When a (100)-oriented surface of Au$_{3}$CuSn$_{4}$ (space group C2/m) (5.4-Å-thick slab) is calculated with r2SCAN, the work function φ is 4.55 eV. We ran r2SCAN on PdTeSe (space group P3m1) and found that its lattice constant a is 3.927 Å and its c-axis length is 5.046 Å. Experiment gives MgO2 (Pa-3) an optical gap of 4.41 eV (nanostructure, UV-Vis absorption). When Cl substituting for O in MgO2 (space group Pa-3) (12.5% Cl) is calculated with HSE06@PBE (remark: doubtful), the computed widest gap in the density of states around E$_{F}$ is 2.698 eV. We ran r2SCAN+D3(BJ)-ATM on CsKPtCl$_{3}$Br$_{3}$ (space group R3m) and found that its computed min. direct gap is 1.921 eV. When Si substituting for Ga in YTi2Ga4 (space group I4/mmm) (25% Si) is calculated with rSCAN, the density of electronic states g(E) within roughly 0.4 eV on either side of the Fermi level is 0.632 states/eV per atom. When the (010) surface of MgV2O6 (space group C2/m) (3.5 Å film) is calculated with LAK, the E$_{vac}$ − E$_{VBM}$ is 7.77 eV. When a neutral vacant arsenic site in In$_{3}$Sb$_{2}$As (space group P2$_{1}$) (24 atoms per supercell, pure elements as reference) is calculated with r2SCAN+SOC (remark: doubtful: it includes the strain energy of another functional's geometry), the formation energy E$_{f}$ is 2.78 eV. When SnP2S6 (space group R3) is calculated with PET-OMat-S+D3(BJ) (machine-learned potential), the E$_{f}$ is -0.41 eV per atom. When a sheet of GeP (space group C2/m) (2 ML) is calculated with PBEsol, the E$_{vac}$ − E$_{CBM}$ is 4.27 eV. We ran HSE06 on a (010)-oriented surface of SnGeSb$_{2}$Te$_{5}$ (space group Cm) (6.1-Å-thick slab) and found that its E$_{vac}$ − E$_{CBM}$ is 3.70 eV. We ran PBEsol on the (100) surface of ε-Cu3Sn (space group Pmmn) (8.5 Å film) and found that its mean nearest-neighbour (NN) spacing is 2.607 Å, its slab thickness between the outermost nuclei is 6.775 Å and its min. internuclear distance is 2.566 Å. When WReSe$_{4}$ (space group Cm) is calculated with PBE+D3(BJ), the cell volume per atom is 19.7 A^3/atom.